First-principles data

Within r2SCAN, ThZr2Co9 (#166) is found to have an energy of formation of -0.14 eV/atom. Within HSE06, BaTa2V2O11 (R-3m) is found to have a computed least direct gap of 4.18 eV, a density of 5.13 g/cm³ and an energy above competing phases of -20 meV/atom. In the lab, it shows a band gap of 2.36 eV (powder, UV-vis diffuse reflectance). Within r2SCAN, a Fe3GaAl2(001) slab (#47) (remark: on (001), next to Fe) is found to have a barrier to splitting gaseous N2 in r2SCAN of 0.65 eV, a barrier to splitting adsorbed N2 in r2SCAN of 1.02 eV, a transition-state energy for splitting N2 in r2SCAN of 0.651 eV and an energy of N2's fragments side by side in r2SCAN of -0.52 eV. Within r2SCAN+U, Co3Ga4(PO4)6 (P-1) is found to have a lowest optical vibration at Γ of 103 cm⁻¹. Within r2SCAN, MgBeTe2 (#122) is found to have an energy of formation of -0.72 eV/atom. Zr36Al (#164) (no spin) was studied in r2SCAN, where its volume equals 23.5 Å³/atom. Ca2Pd2Pt2P3 (#119) was studied in r2SCAN, where its energy of formation equals -1.06 eV/atom. Within derived from a search for surface states (r2SCAN), BeGeAsP (I212121) is found to have a share of the crystal's semilocal gap that the face keeps of 51 %. Within r2SCAN, Zr5Sb3 (#193) (remark: the magnetic order is undecided) is found to have a net moment of 0.17 μB/atom. an Ag2BeGeSe4(114) slab (#121) was studied in r2SCAN+rVV10 (remark: may be polar), where its surface energy equals 0.54 J/m2. a SrCu9Si4(110) slab (#140) was studied in r2SCAN, where its work function equals 3.28 eV. Within r2SCAN, Pd4Cu3 (C2/m) is found to have a density of 10.59 g/cm³, an energy above competing phases of 90 meV/atom, a cohesive energy of 4.03 eV/atom and a states at Fermi level of 0.67 per eV per atom. Sr2Mg(AsO4)2 (#14) was studied in HSE06, where its computed least direct gap equals 5.58 eV. Ba2BiInSe5 (#36) was studied in DD-RSH-CAM with spin-orbit coupling, where its computed excess of the least direct gap over the band gap by DD-RSH-CAM equals 0.31 eV. Ba2Co(PO4)2 (P21/c) (compare: mixture) was studied in LDA, where its volume in LDA equals 13.83 Å³ per atom, its formation energy in LDA equals -2.721 eV per atom and its largest moment on an atom in LDA equals 2.39 μB. Experiment gives Ba2Co(PO4)2 (P21/c) a volume of 14.55 Å³/atom (diffraction). Within r2SCAN+rVV10, Cs2PdS8 (#142) is found to have a density of 3.40 g/cm³ and a cohesive energy of 3.34 eV/atom.